Calculated properties

According to r²SCAN, LuSnO$_2$ in C2/m has a volume of 16.6 Å³/atom. According to DFT-LDA, LiRh$_2$Ge in Immm has a volume of 12.2 Å³/atom. According to GGA-PBEsol, MgSiO$_3$ post-perovskite (remark: without LO-TO splitting) has a top optical phonon of 803 cm-1. Experimentally, MgSiO3 (R-3) has a highest zone-centre phonon of 802 cm⁻¹ (powder, 293 K, Raman spectroscopy). At the GGA-PBEsol level, Rb$_3$AuC$_4$N$_4$ in R3c (remark: without LO-TO splitting) shows a top optical phonon of 2094 cm-1. At the PET-OMAD-S (machine-learned potential) level, Na$_2$Li$_2$CaP$_2$ in R$\bar{3}$m shows an elastic constant C44 of 28.62 GPa, a Poisson's ratio (Hill average) of 0.189, a longitudinal speed of sound in a polycrystal of 6.106 km/s, a transverse speed of sound in a polycrystal of 3.782 km/s and an elastic Debye temperature of 463.8 K. According to r²SCAN+D3(BJ)-ATM, Li$_2$LaInO$_4$ in I$\bar{4}$2m has an energy of formation of -2.49 eV/atom. According to MACE-MPA-0 (machine-learned potential), MnPtAg in I4mm (remark: without LO-TO splitting) has a top optical phonon of 189 cm-1. At the GGA-PBEsol level, NbHfCN in I-4m2 shows an elastic constant C33 of 580.0 GPa, an elastic constant C44 of 157.3 GPa, a Poisson's ratio (Hill average) of 0.222, a longitudinal speed of sound in a polycrystal of 7.057 km/s, a transverse speed of sound in a polycrystal of 4.218 km/s and an elastic Debye temperature of 619.1 K. At the MACE-MPA-0 (machine-learned potential) level, In3Al2N2Sb3 in R3m shows a lowest optical phonon at the zone centre (negative if imaginary) of 26.26 cm⁻¹. According to PET-OMAD-S+D3(BJ) (machine-learned potential), KLi$_2$Sb in R$\bar{3}$m has an energy of formation of -0.59 eV/atom. At the r²SCAN level, half-Heusler MgPtSn shows a density of states within about 0.2 eV of the Fermi level of 0.411 states/eV per atom and a mean Fermi velocity of 10.03 10⁵ m/s. According to rVV10, 1T-NbTe$_2$ in P$\bar{3}$m1 (at 2 GPa) (remark: without LO-TO splitting) has a top optical phonon of 248 cm-1. Experiment gives NbTe2 (monoclinic distorted 1T, C2/m) at ambient pressure a highest zone-centre phonon of 254.1 cm⁻¹ (Raman spectroscopy). At the HSE level, Ge$_5$Si$_2$C in Cmm2 shows an energy of formation of 0.28 eV/atom. According to r²SCAN+D3(BJ), cubic CaSiO$_3$ perovskite in Pm$\bar{3}$m (biaxially strained by +4.5% in the (110) plane) has a calculated band gap of 3.69 eV. At the optB88-vdW level, HfPtCuZn in F$\bar{4}$3m shows a density of states within about 0.2 eV of the Fermi level of 0.565 states/eV per atom and a mean Fermi velocity of 4.883 10⁵ m/s. According to GGA-PBEsol, Li2AgAuZrS4 in I222 has an energy of formation of -0.94 eV/atom.